We ran r²SCAN on SrRhSi3 (I4mm, tetragonal) and found that its energy of formation is -0.6 eV per atom.
We ran GGA-PBE on NbVF6 (I4/m, tetragonal) and found that its largest atomic moment is 1.97 μB, its magnetisation is 0.00 T and its lead of parallel spins over the best other order is -13 meV per magnetic atom.
We ran r2SCAN+U on MnCr2O8 (Pnnm, orthorhombic) (element: Li) and found that its mean binding energy of Li in the voids is 4.36 eV per atom, its mean voltage on filling with Li is 4.36 V, its swelling on filling with Li is -3.6 %, its Li atoms taken up per formula unit is 1 and its energy above rivals once filled with Li is 14 meV per atom.
When Rb2AgPtI6 (P21/c) (no spin) is calculated with r2SCAN+rVV10, the calculated band gap is 0.0 eV.
We ran r²SCAN on Lu2PbC (P63/mmc) and found that its density is 11.25 g/cm³, its cohesive energy is 5.46 eV/atom and its states at Fermi level is 0.39 per eV per atom.
We ran HSEsol on Rb2SiOS2 (C2/m, monoclinic) and found that its net moment is 0.0 μB per atom.
We ran r²SCAN on Cu2Fe5S8 (P1) and found that its gain of a non-collinear order over the lowest collinear one is 0.0 meV per magnetic atom, its gain of a non-collinear order with the crystal held is 0.0 meV per magnetic atom, its gain of a non-coplanar order over the lowest flat or collinear one is 0.0 meV per magnetic atom, its gain of the lowest order found, collinear or not, over the try's own is 0.0 meV per magnetic atom, its net moment per magnetic atom with spins free to turn is 0.80 μB and its magnetisation with spins free to turn is 0.16 T.
We ran r²SCAN on ReGaGe (P4/nmm, tetragonal) and found that its density is 12.60 g/cm³ and its cohesive energy is 4.79 eV/atom.
When LaAuSi (I41md, tetragonal) is calculated with r²SCAN, the volume is 23 Å³ per atom.
When LaFeMoO6 (C2/m, monoclinic) is calculated with r2SCAN+U, the energy of formation is -2.5 eV per atom.
When FeCl2·2H2O (C2/m) is calculated with r2SCAN+rVV10, the calculated least direct gap is 0.98 eV.
When CsCdSb (P-6m2, hexagonal) is calculated with DD-r2SCANH with spin-orbit coupling, the excess of the least direct gap over the band gap by DD-r2SCANH is 0.12 eV.
We ran GGA-PBE on HfVW (Imma) and found that its volume is 17 Å³ per atom.
When Na2PdH3 (Immm) (no spin) is calculated with HSE, the calculated band gap is 0.0 eV.
When Sr2CoO4 (I4/mmm, tetragonal) is calculated with r2SCAN+U (remark: the magnetic order is undecided), the largest atomic moment is 2.51 μB, the magnetisation is 0.38 T, the size of the spin polarisation at Fermi level is 100 % and the lead of parallel spins over the best other order is 2 meV per magnetic atom.
When FeAl3O6 (Cm, monoclinic) is calculated with r2SCAN+U, the bulk modulus is 193 GPa.
We ran r²SCAN on Cu2GeSe3 (I-4m2, tetragonal) and found that its net moment is 0.0 μB per atom.
We ran a study of an altermagnet's splitting in HSE06 (with r2SCAN+U's k-mesh correction) on CoO2 (Ima2, orthorhombic) and found that its mean altermagnetic splitting in HSE06 is 0.043 eV.
Measurements on BaAu2O4 (I41/a) find a volume of 15.14 Å³/atom (diffraction). We ran r²SCAN on BaAu2O4 (I41/a, tetragonal) and found that its volume is 15 Å³ per atom.
When Li3VS4 (Pmn21, orthorhombic) (start: r²SCAN) is calculated with GW (G0W0 from r2SCAN), the calculated band gap is 3.2 eV.
When HgSe3S3 (P-1) is calculated with r2SCAN+rVV10, the mass that the first step takes up as O2 is 12.0 %.
As measured, WO3 (P21/c) has a bulk modulus of 27 GPa. We ran r2SCAN+rVV10 on WO3 (Ibam) and found that its bulk modulus is 94 GPa.
When Hf2MnIr (P4/mmm) is calculated with r²SCAN, the net moment is 0.0 μB per atom.
When CoNiH2 (R-3m, rhombohedral) is calculated with r²SCAN, the energy of formation is 0.1 eV per atom.
Measurements on AlSeCl7 (P1) find a volume of 28.02 Å³/atom (diffraction). When AlSeCl7 (R3m, rhombohedral) is calculated with r2SCAN+D4, the volume is 34 Å³ per atom.
When CsK(ClO4)2 (P4, tetragonal) is calculated with HSE, the calculated least direct gap is 7.48 eV, the density is 2.79 g/cm³ and the energy above competing phases is 97 meV/atom.
We ran r²SCAN on RbLiWO4 (Cc, monoclinic) and found that its electronic permittivity by r2SCAN is 2.42.
In the lab, EuFeO3 (Pnma) shows a saturation moment per atom of 0.008 μB (orthoferrite, in a saturating field, weak ferromagnetic moment of canted antiferromagnet). We ran r2SCAN+U on orthoferrite EuFeO3 and found that its net moment is 0.0 μB per atom.
We ran r²SCAN on Ag2HgSnSe4 (Pmn21, orthorhombic) and found that its calculated band gap is 0.0 eV.
We ran r²SCAN on MnCr2TiS6 (R3, rhombohedral) and found that its volume is 18 Å³ per atom.
We ran r2SCAN+rVV10 on Pb6Mg2Ge11O30 (P3, trigonal) and found that its net moment is 0.0 μB per atom.
We ran HSEsol on AgBr2 (P-1, triclinic) and found that its net moment is 0.0 μB per atom.